DFT results

Crystal	Space group	System	Theory	Remark	Resistivity at 300 K [μΩ cm]	experimental value
YIn3	I4/mmm	-	r2SCAN	-	21	YIn3 (Pm-3m): resistivity 8 μΩ cm (single crystal, 295 K, four-wire resistance)
Co1 Ge1 Pt1 Si1	Pmc21, #26	-	r2SCAN	-	26	-
C2 In1 Si1 Ti4	P-6m2, #187	-	PBEsol	-	20	-
AgZr2Sn	I4/mmm	-	PBEsol	-	30	-
Ni1 Pd1 Si1	P4/nmm, #129	fixed PdNiGe cell	r2SCAN	-	13	-
Al2 Ni1 Pt1	Fm-3m, #225	-	r2SCAN	-	10	-
Pt1 Ti2 W1	Fm-3m, #225	fixed Ti2WCu cell	r2SCAN	-	13	-
Si6 Ti2 V1	C222, #21	-	r2SCAN	-	14	-
La1 Zr3	Pmm2, #25	-	r2SCAN	doubtful	126	-
Mo1 Ru2	C2/c, #15	-	PBEsol	-	19	-
Ag1 Au1 Ge2 La1	I-4m2, #119	-	r2SCAN	-	22	-
Sc3S2	R-3m	-1.2% uniaxial strain along [0001]	r2SCAN	-	88	-
Au1 Nb2 Pt1	Cmmm, #65	-	PBEsol	-	12	-
C2 Ga1 In1 Ta4	P-6m2, #187	fixed Ta4GaAlC2 cell	r2SCAN	-	20	-
B1 C1 Sc1	P63/mmc, #194	-	PBEsol	-	6	-
C1 Hf1 Nb1 S1	P-6m2, #187	-	r2SCAN	-	37	-
Ba2 Na1 Sr1	Pmmm, #47	fixed Ba2SrCa cell	PBEsol	-	51	-
Cu1 In1 Pt2	Cmmm, #65	-	PBEsol	-	6	-
Cu3 Ir1	Pmmm, #47	-	PBEsol	-	10	-
Li2 Pt1 Sb1	F-43m, #216	-	PBEsol	-	16	-
Ni3Ga2Al	P4/mmm	-	r2SCAN	-	9	-
Al3 Au1 Cu1 Ni1 Zr3	P-6, #174	-	r2SCAN	-	75	-
Ga1 Mg6 Sn1	P4/mmm, #123	-	PBEsol	-	9	-
Al1 In3 N3 P1	P3m1, #156	-	r2SCAN	doubtful	62	-